Ag2B2S3Se (space group C2, No. 5), C2-ordered, unlike-pair fraction 46% by r2SCAN => cell volume per atom 16.8 Å3/atom
Y3Sc3In2N8 (space group P2/m, No. 10) by HSE06 => cell volume per atom 12.8 Å3/atom
W2Re2S5Te3 (space group P3m1, No. 156), -2% (0001) biaxial strain by r²SCAN+D3(BJ) => cell volume per atom 19.4 Å3/atom
TiVO3 (space group R3c, No. 161) by vdW-DF2 => cell volume per atom 10.9 Å3/atom
LaAu (space group Pnma, No. 62) by optB88-vdW => cell volume per atom 27.4 Å3/atom
InGaBi2 (space group I-42d, No. 122), +2.4% (001) biaxial strain by PET-OMAD-S (machine-learned potential) => cell volume per atom 35.2 Å3/atom
Cs2InF5 (space group P4/mmm, No. 123) by HSE06 => cell volume per atom 24.3 Å3/atom
Co2C (space group Pbcn) by HSE06 => cell volume per atom 8.6 Å3/atom; vs measured: Co2C (Pnnm): volume 9.38 Å³/atom (diffraction)
Hf3PtSe8 (space group P-3m1, No. 164), -4.5% (0001) biaxial strain by r²SCAN+D3(BJ) => cell volume per atom 22.7 Å3/atom
CoPt2Ni9 (space group P-3m1, No. 164), +1% (0001) biaxial strain by EAM (force field) => cell volume per atom 11.4 Å3/atom
Bi3SbSeTe5 (space group R3m, No. 160), under 0.5 GPa by GFN1-xTB (tight binding) => cell volume per atom 29.1 Å3/atom
RbBrCl2 (space group R-3m, No. 166), -1% (0001) biaxial strain by r2SCAN => cell volume per atom 30.0 Å3/atom
La2As (space group I4/mmm, No. 139) by r2SCAN => cell volume per atom 28.9 Å3/atom
Ti2TaCu6 (space group P6/mmm, No. 191) by PET-MAD-S 1.6 (machine-learned potential) => cell volume per atom 13.3 Å3/atom
Rb2SnH5F (space group I4mm, No. 107) by PBEsol => cell volume per atom 16.9 Å3/atom
YRu2GeP (space group I4mm, No. 107) by PBEsol => cell volume per atom 16.3 Å3/atom